First-principles data

r2SCAN run on Tb₂SrSe₄ (Pnma, orthorhombic) (remark: 4f moments left out) finished: net magnetization = 0.00 Bohr magnetons per atom
AMSET without the carriers' screening of phonons (r2SCAN's bands fitted to HSE06's, with spin-orbit coupling) run on Sc2TiO5 (Cmcm), temperature: 900, bands: hse06, carriers: holes, doping: 19 finished: thermoelectric power from AMSET for 10¹⁹ holes/cm³ at 900 K = 530 μV/K, AMSET-calculated p-type power factor maximized over carrier concentration at 900 K = 3.2 μW/(cm K²), AMSET best-axis power factor S²σ at optimal hole doping at 900 K = 6.6 μW/(cm K²), ratio of the maximum p-type power factor along the best axis to the worst-axis power factor at the same carrier concentration (AMSET, 900 K) = 5.4, ZT_max (p-type, T = 900 K, κ_ph assumed) = 0.25
a photodiode's simulation (drift-diffusion, with HSE06's gap and AMSET on r2SCAN's bands) run on ZrGeTe₄ (Cmc2₁, orthorhombic), wavelength: 2000, thickness: 2000, diameter: 20, bias: 3, gap: HSE06, bands: semilocal finished: QE at 2000 nm = 0.00 %, bandwidth-efficiency product (BEP) = 0.00 GHz
r2SCAN run on Hf3CN2 (Immm) finished: volume = 11.9 Å³ per atom
r2SCAN run on B3 CaTe finished: bulk modulus K = 27 GPa [observed: CaTe (NaCl type, Fm-3m): bulk modulus = 42 GPa (mean cation polyhedral modulus, equals crystal's by symmetry)]
r2SCAN run on Zr₂CO(100) slab (C2/c, monoclinic) finished: E_vac − E_F = 3.43 eV
r2SCAN run on AlMg₂AgSe₄(102) slab (I4̄2m, tetragonal) finished: surface energy per unit area = 0.51 J/m^2
r2SCAN+rVV10 run on HoAsO4 (I41/a), (001) surface (remark: 4f levels left out) finished: ionization energy = 7.77 eV
r2SCAN run on Cr₃Mo (Cmcm, orthorhombic) finished: volume = 13.5 Å³ per atom
Boltzmann equation in r2SCAN+U run on Ni34Re3O40 (I4/mmm) (remark: without scattering by spins) finished: average lattice thermal conductivity at 300 K (r2SCAN+U) = 12.8 W/(m K)
r2SCAN run on Pd₇MnGe₂(001) slab (I4/mmm, tetragonal) finished: surface energy per unit area = 1.45 J/m^2
r2SCAN run on Ga₃Os (P4₂/mnm, tetragonal) finished: largest eigenvalue of κ_lat (r2SCAN, phonon BTE, T = 300 K) = 6.97 W/(m K), r2SCAN gain in phonon thermal conductivity at 300 K with all elements monoisotopic = 1.5 %
an optimally tuned hybrid (PBE-based, with a spin-orbit correction) run on ScSrIO₆ (P312, trigonal) finished: computed smallest vertical gap minus fundamental gap at the optimally tuned hybrid level = 0.19 eV
r2SCAN run on InPdY (P6̄2m, hexagonal) finished: rigidity modulus = 32 GPa, modulus of elasticity in tension = 86 GPa
HSEsol run on Ga₂Cu₂Te₃S (C2, monoclinic) finished: computed direct gap E_g^dir = 1.49 eV, computed SOC-corrected band gap = 1.34 eV, crystallographic density D_x = 5.81 g/cm3, formation energy ΔE_cp relative to the most competing phases = 29 meV/atom
r2SCAN, with independent particles run on Ra8Bi10O27 (R-3) finished: 248 nm k value of the film = 0.98, optical constant n of the film at a wavelength of 248 nm = 1.98
Boltzmann equation in the hybrid HSE06 run on V₂TaO₆ (P1, triclinic) (remark: without scattering by spins) finished: κ_L,max/κ_L,min at 300 K (HSE06, BTE) = 1.28, smallest principal value of the HSE06 BTE lattice thermal conductivity tensor at 300 K = 8.86 W/(m K), directionally averaged HSE06 κ_L at 300 K = 10.2 W/(m K)
r2SCAN+rVV10 run on Pt₂CeB₂C (I4/mmm, tetragonal) finished: E_form = -0.71 eV/atom
r2SCAN run on Zr4Ru (I4/m) finished: √⟨v_F²⟩ = 3.48 10⁵ m/s, ħω_p,a = 3.67 eV, ω_p,b = 3.67 eV, plasma frequency for light polarized along c = 5.04 eV
r2SCAN+rVV10 run on Sn₂LiTe₃(010) slab (Immm, orthorhombic) finished: surface energy per unit area = 0.37 J/m^2
r2SCAN run on spinel Ga₂CdO₄ (Fd3̄m, cubic) finished: bulk modulus K = 182 GPa
PBEsol run on fcc Cu(100) slab finished: surface energy per unit area = 1.84 J/m^2 [observed: surface energy = 1.7 J/m² (single crystal, (100) face, 300 K)]
r2SCAN run on LaMgGaO4 (Pnma) finished: E_form = -2.92 eV/atom
a thermal average over PBEsol's bands (fitted to HSE06's, with spin-orbit coupling) run on BeMgTe₂ (I4̄2d, tetragonal) finished: hole transport effective mass m*_σ from HSE06 bands = 0.638 m_0
r2SCAN run on YbB₁₂ (Fm3̄m, cubic) finished: bulk modulus K = 215 GPa [observed: bulk modulus = 201.5 GPa (single crystal, 0 K, ultrasonic pulse-echo)]
strained cells' levels (r2SCAN, without spin-orbit coupling) run on Bi₂Ca₂Se₅ (P3̄m1, trigonal) finished: CBM deformation potential E_def = 3.3 eV
an optimally tuned hybrid with spin-orbit coupling run on MgGeP2 (I-42d) finished: computed band gap = 2.22 eV [observed: MgGeP2 (sphalerite, F-43m): band gap = 2.0 eV]
r2SCAN+rVV10 run on BiGdTe₃(011̄8) slab (R3m, rhombohedral) finished: surface energy per unit area = 0.50 J/m^2
r2SCAN run on Sc₆Sb₅Se (C2/m, monoclinic) finished: crystallographic density D_x = 5.39 g/cm3, formation energy ΔE_cp relative to the most competing phases = 3 meV/atom, cohesive energy of the solid = 4.53 eV/atom, density of states at the Fermi energy = 0.23 per eV per atom
r2SCAN run on GaCd₂AgS₄ (Pmn2₁, orthorhombic) finished: high-frequency relative permittivity = 5.70, min. optical phonon freq. (Γ point) = 36 cm^-1, highest phonon frequency at Γ with the non-analytical term correction = 367 cm^-1, average frequency ω_avg of the polar lattice vibrations = 213 cm^-1
r2SCAN+U run on VMgO₃ (P1̄, triclinic) finished: crystallographic density D_x = 4.09 g/cm3, formation energy ΔE_cp relative to the most competing phases = 21 meV/atom
an optimally tuned hybrid (PBE-based, with a spin-orbit correction) run on Zr₇Ba₂O₁₆ (R3̄, rhombohedral) finished: computed smallest vertical gap minus fundamental gap at the optimally tuned hybrid level = 0.22 eV